| formula | space group | theory | remark | formation energy from the elements [eV per atom] | observed |
|---|---|---|---|---|---|
| Ba$_{2}$ZrTaO$_{6}$ | P4/mmm, no. 123 | MACE-MPA-0 (machine-learned potential) | - | -3.2 | - |
| Zn2Pb2SeS3 | Pm | OFR2 | - | -0.7 | - |
| YAg$_{2}$GaS$_{4}$ | I-4, no. 82 | DFT-r2SCAN | - | -1.0 | - |
| ZrPtS3Te | P3m1 | DFT (LDA) | - | -1.0 | - |
| SrRhAl$_{6}$ | P4/mmm, no. 123 | vdW-DF-cx | doubtful: it includes the strain energy of another functional's geometry | -0.4 | - |
| spinel CdAl$_{2}$O$_{4}$ | Fd-3m, no. 227 | PBEsol+D4 | - | -2.6 | formation enthalpy = -1917 kJ/mol (298 K, Kubaschewski's thermochemical tables) |
| VPt4 | I4/m | MS0 | doubtful: it includes the strain energy of another functional's geometry | -0.4 | - |
| In$_{2}$SiSTe$_{2}$ | P3m1, no. 156 | DFT-PBEsol | doubtful: it relaxed to a cell whose proportions differ from the given one's by over 8% | -0.2 | - |
| Cu2CdSnTe4 | I-42m | r2SCAN+SOC | doubtful: it includes the strain energy of another functional's geometry | -0.3 | - |
| Mg$_{2}$CdHgSe$_{4}$ | I-4, no. 82 | AM05 | - | -0.8 | - |
| ordered HgS$_{0.8}$Se$_{0.2}$ | Cm, no. 8 | SevenNet-0 (machine-learned potential) | - | -0.1 | - |
| CaMgBiI | R-3m | PET-OMat-S+D3(BJ) (machine-learned potential) | - | -1.0 | - |
| ordered HfBr$_{2.5}$Cl$_{0.5}$ | Amm2, no. 38 | DFT (LDA) | doubtful: it includes the strain energy of another functional's geometry | -1.7 | - |
| Cd$_{4}$TeO$_{3}$ | P-43m, no. 215 | vdW-DF-cx | doubtful: it includes the strain energy of another functional's geometry | -0.7 | - |
| Mg$_{2}$HgGe | Fm-3m, no. 225 | PET-OMAD-S (machine-learned potential) | - | -0.2 | - |
| SrInAlGe$_{2}$ | P3m1, no. 156 | MS0 | doubtful: it includes the strain energy of another functional's geometry | -0.3 | - |
| Cd$_{2}$PbS$_{2}$Te | Imm2, no. 44 | DFT-PBEsol | doubtful: it relaxed to a cell whose proportions differ from the given one's by over 8% | -0.4 | - |
| Ti$_{3}$Pd | Cmcm, no. 63 | optPBE-vdW | - | -0.3 | - |
| CsLaLuF$_{7}$ | Amm2, no. 38 | DFT (LDA) | doubtful: it includes the strain energy of another functional's geometry | -4.0 | - |
| Ba$_{2}$CdBi$_{2}$ | Cmc2$_{1}$, no. 36 | WC | - | -0.8 | - |
| CaLaAsTe | R3m, no. 160 | DFT-PBEsol | - | -1.5 | - |
| Sn2CSi5 | P-42m | TPSS | - | 0.4 | - |
| Zn$_{2}$C$_{3}$ | C2/m, no. 12 | r2SCAN+SOC | doubtful: it includes the strain energy of another functional's geometry | 0.5 | - |
| Zr$_{6}$In$_{3}$CAs$_{2}$ | Cm, no. 8 | DFT (LDA) | - | -0.7 | - |